First-principles data

Crystal; Space group; System; Theory; Remark; Result; lab value
B2 CoGa; Pm-3m; ε_biax = +3% in the (111) plane, all other strains zero; HSE06 hybrid DFT; -; theoretical energy gap 0.00 eV; -
TaTi2S5Se; P3m1; -; r2SCAN+D3(BJ); -; cell volume per atom 19.7 Å3/atom; -
La6In2NO; Fm-3m; -; GGA-PBEsol; -; "Voigt–Reuss–Hill shear modulus 42.74 GPa; Hill-averaged Young's modulus 107.1 GPa; C11 137.6 GPa; C12 39.81 GPa; C44 39.06 GPa; polycrystalline Poisson's ratio ν (Hill average) 0.253"; -
Zr4CN3; R-3m; -; HSE06 hybrid DFT; -; density of electronic states g(E) within roughly 0.2 eV on either side of the Fermi level 0.255 states/eV per atom; -
Mn2NiPt9; P-3m1; (0001)-plane biaxial strain: +1.6%; HSE06 hybrid DFT; doubtful; "energy relative to the unstrained structure 8.280 meV/atom; half-trace of the in-plane stress tensor (compression negative) 5.421 GPa"; -
BaMn2Sb2; I4/mmm; +3% uniaxial strain along [100], other dimensions held; MS-B86bl; not the ground state; "density of electronic states g(E) within roughly 0.2 eV on either side of the Fermi level 0.727 states/eV per atom; electron spin polarization in an energy window around EF -36.13 %; largest atomic spin magnetic moment 3.813 Bohr magnetons"; unstrained BaMn2Sb2 (tetragonal ThCr2Si2-type, I4/mmm): ordered moment = 3.83 μB (single crystal, for Mn, 6 K, single-crystal neutron diffraction)
HfFe4Pd; F-43m; -; PBEsol+SOC; -; magnetization M 1.41 μB per atom; -
LaNiSi2; R-3m; -; HSE06 hybrid DFT; -; E_form -0.84 eV per atom; -
In2CCl2; P-3m1; -; PET-MAD-S 1.6 (machine-learned potential); -; bulk modulus B 31 GPa; -
TaP; I4_1md; -; TM; -; E_form -1.01 eV per atom; -
CaCd2As2; P-3m1; -; evGW0@r2SCAN; -; theoretical minimum direct energy gap 0.974 eV; -
Sr2Mn2OTe2F2; I4/mmm; -1.5% strain along [110], no Poisson relaxation; r2SCAN+rVV10; -; magnetization M 0.00 μB per atom; -
HfCuSn; P6_3mc; +2% strain along [1-100], no Poisson relaxation; SCAN+rVV10; -; density of electronic states g(E) within roughly 0.2 eV on either side of the Fermi level 0.346 states/eV per atom; -
Mg2AuAg; Fm-3m; -; HSEsol+SOC; -; theoretical energy gap 0.00 eV; -
Ti3NbAl4; C2/m; -; r2SCAN meta-GGA; -; cell volume per atom 16.2 Å3/atom; -
ZnHgS2; Pmn2_1; (001)-plane biaxial strain: -0.75%; GGA-PBEsol; -; "energy relative to the unstrained structure 0.648 meV/atom; half-trace of the in-plane stress tensor (compression negative) -0.561 GPa"; -